Crystal; Symmetry; System; Functional; Remark; Highest-frequency Γ mode without LO–TO splitting [cm^-1]; lab value
gamma-titanium aluminide; P4/mmm, tetragonal; uniaxial [110] strain of +2.25%; EAM (force field); without LO-TO splitting; 288; -
tetragonal V5CrFe4; P4/mmm, tetragonal; -; PET-OMat-S (machine-learned potential); without LO-TO splitting; 329; -
LiTiRhGe; F-43m; -; HSE; without LO-TO splitting; 447; -
monoclinic C10H6B2F4N4; C2/m, monoclinic; -; HSE06+D3(BJ); without LO-TO splitting; 3484; -
triclinic C4H5BrN2O; P-1, triclinic; -; rVV10; without LO-TO splitting; 3489; -
anti-CdCl2-type caesium oxide; R-3m, rhombohedral; biaxially strained by +1.5% in the (0001) plane; PET-OMat-S (machine-learned potential); without LO-TO splitting; 252; -
LaYTa2O8; I-4; -; MACE-MPA-0 (machine-learned potential); without LO-TO splitting; 788; -
orthorhombic NiPdGe2O8; Imm2, orthorhombic; -; PET-MAD-S 1.6 (machine-learned potential); without LO-TO splitting; 815; -
cubic La2AgSi; Fm-3m, cubic; -; PET-OMAD-S (machine-learned potential); without LO-TO splitting; 185; -
TiMoNi2Al4; Pmm2; -; EAM (force field); "doubtful: it relaxed to a cell whose proportions differ from the given one's by over 8%; without LO-TO splitting"; 281; -
monoclinic C2H4Sb4; Cc, monoclinic; at a pressure of 3 GPa; r2SCAN+D3(BJ); without LO-TO splitting; 3036; -
cubic ScPt7; Fm-3m, cubic; -; PET-OMAD-S (machine-learned potential); without LO-TO splitting; 224; -
orthorhombic UMo2; Cmcm, orthorhombic; -; GGA-PBEsol; without LO-TO splitting; 296; -
trigonal B2Al4N5As; P3m1, trigonal; -; PET-OMat-S (machine-learned potential); without LO-TO splitting; 1098; -
Pt8Cd; I4/mmm; -; PET-MAD-S 1.6 (machine-learned potential); without LO-TO splitting; 179; -
rhombohedral BaPdLiGa; R3m, rhombohedral; -; SevenNet-0 (machine-learned potential); without LO-TO splitting; 321; -
tetragonal STO; -; biaxially strained by -3% in the (001) plane; GGA-PBEsol; without LO-TO splitting; 853; unstrained SrTiO3 (cubic perovskite, Pm-3m): highest zone-centre phonon = 546 cm⁻¹ (earlier experimental reports)
Sr2Ti2Sb2OF2; I4/mmm; +0.75% biaxial strain in the (001) plane; r²SCAN; without LO-TO splitting; 441; -
monoclinic C29H23OP; Cc, monoclinic; at a pressure of 1 GPa; PET-OMAD-S+D3(BJ) (machine-learned potential); without LO-TO splitting; 3137; -
orthorhombic TaFe2B4; Immm, orthorhombic; -; PET-OMat-S (machine-learned potential); without LO-TO splitting; 810; -
tetragonal Ta2Mo5; I4/mmm, tetragonal; -; SevenNet-l3i5 (machine-learned potential); without LO-TO splitting; 210; -
CdHgZn2S4; I-42m; -; MACE-MPA-0 (machine-learned potential); without LO-TO splitting; 285; -
rhombohedral Ba4AsO6; R-3c, rhombohedral; -; GGA-PBEsol; without LO-TO splitting; 442; -
tetragonal Sc2MnCdC; P4/mmm, tetragonal; -; LDA; "not the ground state; doubtful; without LO-TO splitting"; 747; -